| formula | space group | case | functional | result | lab value |
|---|---|---|---|---|---|
| Ag2BiSb | P-6m2 | - | GGA-PBE | theoretical band-gap energy 0.0 eV | - |
| La2YLuO6 | P3m1 | +1% uniaxial strain parallel to [0001] | HSE06@PBE | theoretical band-gap energy 6.0 eV | - |
| ZrCrN2 | P-6m2 | - | r2SCAN+rVV10 | net magnetic moment μ 0.6 μB/atom | - |
| GaAlO3 | Cm | +1.5% (001) biaxial strain, out-of-plane dimension fixed | GGA-PBEsol | theoretical lowest direct band-gap energy E_dir 2.991 eV | GaAlO3 (alloy, R-3c): band gap 6.45 eV (film, XPS energy-loss onset) |
| ordered Ga0.25Al0.75N | Pm | +2% (010) biaxial strain, out-of-plane dimension fixed | LDA | hole effective mass (harmonic mean over directions) 0.660 m₀ | - |
| LiBr | P63/mmc | (10-10) plane strained biaxially by -3% | PBE+D2 | cell volume per atom 19 Å3/atom | unstrained LiBr (Fm-3m): volume 20.81 Å³/atom (diffraction) |
| LiAgGa2Si2 | P-3m1 | - | GGA-PBE | formation energy 0.1 eV/atom | - |
| Si2CGe | Pmn21 | (001) plane strained biaxially by +0.75% | GGA-PBEsol | mean density of states in a window of roughly ±0.2 eV centred on EF 0.131 states/eV per atom; E_strained − E_unstrained 0.990 meV/atom; direction-averaged in-plane stress σip (positive for tension) 1.581 GPa | - |